Crystal; Symmetry; Case; Method; Result; expt.
monoclinic C28H18N2O2; P2_1/c; external pressure of 6 GPa; HSE06+D3(BJ); calculated minimum direct band gap 0.555 eV; C28H18N2O2 (P21/c): optical gap = 1.7 eV (film, UV-vis absorption edge)
vacancy-ordered double perovskite cesium hexachloroplatinate; -; -0.8% [110] uniaxial strain; DSH; calculated minimum direct band gap 5.101 eV; unstrained Cs2PtCl6 (Fm-3m): optical gap = 2.16 eV (powder)
rhombohedral Pb3Cd2S3Te2; R3m; -; HSE06; calculated minimum direct band gap 1.366 eV; -
monoclinic Cd6S2Se3Te; Cm; biaxially strained by -0.8% in the (001) plane; SCAN+rVV10; calculated minimum direct band gap 0.627 eV; -
triclinic C10H5ClSe3; P-1; -; HSE06+D3; "calculated minimum direct band gap 1.706 eV; hole effective mass (harmonic mean over directions) 3.069 mₑ"; -
rhombohedral Be2Zn3Se3Te2; R3m; external pressure of 1 GPa; evGW0@PBEsol; calculated minimum direct band gap 2.111 eV; -
HHgOF; Pmn21; -; HSE06; calculated minimum direct band gap 1.815 eV; -
tetragonal AlTaN2O; P4mm; external pressure of 10 GPa; HSE06; "calculated minimum direct band gap 2.223 eV; arithmetic mean of the Voigt and Reuss shear moduli 53.89 GPa; polycrystalline Young's modulus (Hill) 141.2 GPa; C11 307.1 GPa; C12 114.1 GPa; C13 108.2 GPa"; -
monoclinic Ag3P11; Cm; biaxially strained by -1.5% in the (001) plane; HSE06; calculated minimum direct band gap 1.904 eV; -
monoclinic Pb2SiTeSe3; P2_1/m; -; B3LYP; calculated minimum direct band gap 2.053 eV; -
rhombohedral HfOI2; R3m; external pressure of 1 GPa; rev-vdW-DF2; calculated minimum direct band gap 1.031 eV; -
MgCdZn2S4; R3m; +1.5% biaxial strain in the (0001) plane; HSE06; calculated minimum direct band gap 2.788 eV; -
SrGeOSe2; P212121; -; r²SCAN; calculated minimum direct band gap 2.907 eV; band gap = 3.16 eV (orthorhombic)
CSe2; P42/mnm; at 4 GPa; HSE06+D3; "calculated minimum direct band gap 2.281 eV; C11 24.25 GPa; C12 24.33 GPa; C13 17.79 GPa; C33 29.55 GPa; C44 8.10 GPa"; -
Ba2HfOS3; Immm; +1% biaxial strain in the (001) plane, other dimensions held; SCAN0; calculated minimum direct band gap 3.551 eV; -
C2N4O4Te3; C2/c; +3% uniaxial strain along [100], other dimensions held; r2SCAN+D3(BJ); calculated minimum direct band gap 0.761 eV; -